DFT results

[r2SCAN] α-cuprous aluminum tetrachloride: atomic volume = 24.6 A^3/atom [measured: CuAlCl4 (Pna21): volume 25.06 Å³/atom (293 K, diffraction)]
[r2SCAN] Hf₄CoN₂ (hafnium cobalt nitride) (Cmcm, orthorhombic): atomic volume = 14.4 A^3/atom
[r2SCAN] NaAgO (sodium silver oxide) (I4/mmm, tetragonal): atomic volume = 17.0 A^3/atom [measured: volume 17.43 Å³/atom (diffraction)]
[r2SCAN] AgIrS₂ (silver iridium sulfide) (P2₁/m, monoclinic): atomic volume = 19.6 A^3/atom
[r2SCAN] SrLaScTiO6 (Pc), no spin: atomic volume = 12.6 A^3/atom
[r2SCAN] orthorhombic zinc germanium nitride (Pna2₁, orthorhombic): atomic volume = 11.4 A^3/atom [measured: volume 11.40 Å³/atom (diffraction)]
[HSE06] Ge₃N₄ (germanium nitride) (P31c, trigonal): atomic volume = 12.4 A^3/atom
[r²SCAN+rVV10] Pd₂Se (palladium selenide) (Pnma, orthorhombic): atomic volume = 16.4 A^3/atom
[r2SCAN] B2 LiMg (Pm-3m): atomic volume = 20.2 A^3/atom
[r2SCAN] Mg-Au-Ga compound MgAu₅Ga (P4/mmm, tetragonal): atomic volume = 17.9 A^3/atom
[r²SCAN+rVV10] Hg₃Te₂S (Cc, monoclinic): atomic volume = 31.4 A^3/atom
[r2SCAN] Ca-Pt-Ga compound CaPtGa₂ (Cmcm, orthorhombic): atomic volume = 19.1 A^3/atom
[r²SCAN+U] Dy₂FeN₃ (dysprosium iron nitride) (Immm, orthorhombic): atomic volume = 12.7 A^3/atom
[r2SCAN] Mn₄Ni₁₅Sb (manganese nickel antimonide) (P4/mmm, tetragonal): atomic volume = 11.5 A^3/atom
[r2SCAN] HfSe₂S (P2₁/m, monoclinic): atomic volume = 23.1 A^3/atom
[HSE06] BaAg₂GeS₄ (I4̄2m, tetragonal): atomic volume = 23.9 A^3/atom [measured: volume 23.36 Å³/atom (diffraction)]
[HSE06] SiPN₃ (P2₁, monoclinic): atomic volume = 11.2 A^3/atom
[r2SCAN] Mo₃N₂ (molybdenum nitride) (R3̄m, rhombohedral): atomic volume = 11.2 A^3/atom
[r2SCAN] Sc₂AlSe (scandium aluminum selenide) (Cmcm, orthorhombic): atomic volume = 20.7 A^3/atom
[r²SCAN+rVV10] LaBi₃O₄Br₄ (C2/m, monoclinic): atomic volume = 21.1 A^3/atom
[r²SCAN+rVV10] CsCeCuTe4 (P4/nmm): atomic volume = 32.1 A^3/atom
[r2SCAN] Cs2SrBr4 (I4/mmm): atomic volume = 45.7 A^3/atom
[r2SCAN] Hf3Fe8Al (R3m): atomic volume = 14.0 A^3/atom
[r2SCAN] Y₃ZrN₄ (yttrium zirconium nitride) (Pm3̄m, cubic): atomic volume = 13.9 A^3/atom
[r²SCAN+rVV10] Li₂CdSiSe₄ (I4̄, tetragonal): atomic volume = 23.9 A^3/atom
[HSE06] K₄Zr₅O₁₂ (potassium zirconium oxide) (P3̄m1, trigonal): atomic volume = 14.6 A^3/atom [measured: volume 14.58 Å³/atom (diffraction)]
[r²SCAN+U] V₂O₃ (vanadium sesquioxide) (C2/c, monoclinic): atomic volume = 10.1 A^3/atom [measured: volume 10.01 Å³/atom (diffraction)]
[HSE06] LuAg16In7B8S32 (I-4): atomic volume = 20.4 A^3/atom
[r2SCAN] Sc₁₅MgC₈ (scandium magnesium carbide) (P3m1, trigonal): atomic volume = 18.0 A^3/atom
[r²SCAN+rVV10] HoClF₂ (Pnma, orthorhombic): atomic volume = 14.4 A^3/atom
[PBEsol] Ho-Rh-In compound HoRhIn (P6̄2m, hexagonal): atomic volume = 20.2 A^3/atom [measured: volume 20.72 Å³/atom (diffraction)]
[r2SCAN] Ga₇Al(BF₄)₈ (I4̄2m, tetragonal): atomic volume = 15.4 A^3/atom